Computed values

ZrFeCo4 (F-43m)
functional: HSE
average DOS within approximately ±0.2 eV of the Fermi level: 0.337 states/eV per atom
spin polarization near the Fermi level: 6.28 %
maximum local spin moment: 3.289 Bohr magnetons

HfZrSn2As2 (P4mm)
functional: LDA
average DOS within approximately ±0.2 eV of the Fermi level: 0.440 states/eV per atom

CaPdAl2Ge (I4mm)
functional: r2SCAN+rVV10+SOC
average DOS within approximately ±0.2 eV of the Fermi level: 0.226 states/eV per atom

Hf2CSe (P63/mmc), +1.6% (0001) biaxial strain
functional: HSE
average DOS within approximately ±0.2 eV of the Fermi level: 0.133 states/eV per atom

CaAlBr6 (Fm-3m)
functional: HSEsol
average DOS within approximately ±0.2 eV of the Fermi level: 0.877 states/eV per atom

PdCo4 (I4/m)
functional: r²SCAN
average DOS within approximately ±0.2 eV of the Fermi level: 0.886 states/eV per atom
spin polarization near the Fermi level: -71.21 %
maximum local spin moment: 1.919 Bohr magnetons

BaMgAgGa (R3m)
functional: LDA
average DOS within approximately ±0.2 eV of the Fermi level: 0.640 states/eV per atom
mean magnitude of the group velocity on the Fermi surface: 3.601 10⁵ m/s

CuAl2 (I4/mmm)
functional: HSE
average DOS within approximately ±0.2 eV of the Fermi level: 0.303 states/eV per atom
mean magnitude of the group velocity on the Fermi surface: 13.22 10⁵ m/s
arithmetic mean of the Voigt and Reuss shear moduli: 18.64 GPa
Young's modulus (Voigt–Reuss–Hill average): 52.62 GPa
Voigt-Reuss-Hill Poisson ratio ν_VRH: 0.412
expt.: CuAl2 (I4/mcm): shear modulus = 41.4 GPa (4.2 K, ultrasonic pulse-echo), Poisson's ratio = 0.34 (4.2 K, ultrasonic pulse-echo); CuAl2 (body-centred tetragonal, I4/mcm): Young's modulus = 105 GPa

ordered MnS0.5Te0.5 (Pmc21)
functional: GGA-PBEsol
average DOS within approximately ±0.2 eV of the Fermi level: 0.605 states/eV per atom
spin polarization near the Fermi level: -51.79 %
maximum local spin moment: 4.169 Bohr magnetons

MoIrCo (P21/m)
functional: r2SCAN+rVV10
average DOS within approximately ±0.2 eV of the Fermi level: 0.821 states/eV per atom

GdMnRuGa2 (I-4m2)
functional: GGA-PBEsol
average DOS within approximately ±0.2 eV of the Fermi level: 0.555 states/eV per atom
spin polarization near the Fermi level: -2.32 %
maximum local spin moment: 6.935 Bohr magnetons

CsCl-type AgLi (Pm-3m), lattice parameters set to AgZn values
functional: LDA+SOC
average DOS within approximately ±0.2 eV of the Fermi level: 0.291 states/eV per atom
mean magnitude of the group velocity on the Fermi surface: 10.09 10⁵ m/s

LaPtGa2 (Cmmm), -3% (010) biaxial strain
functional: GGA-PBEsol
average DOS within approximately ±0.2 eV of the Fermi level: 0.559 states/eV per atom
strain energy: 23.33 meV/atom
average in-plane stress (tensile positive): -5.998 GPa

USn (Pm-3m)
functional: PBEsol+SOC
average DOS within approximately ±0.2 eV of the Fermi level: 2.928 states/eV per atom
maximum local spin moment: 2.369 Bohr magnetons
maximum absolute local orbital moment: 2.200 Bohr magnetons

ScCr4C4 (I4/m), uniaxial strain ε = -0.5% along [110]
functional: r²SCAN
average DOS within approximately ±0.2 eV of the Fermi level: 0.749 states/eV per atom
strain energy: 0.148 meV/atom
uniaxial stress (tension positive): -0.851 GPa

Pd2Se3 (R-3)
functional: GGA-PBEsol
average DOS within approximately ±0.2 eV of the Fermi level: 0.533 states/eV per atom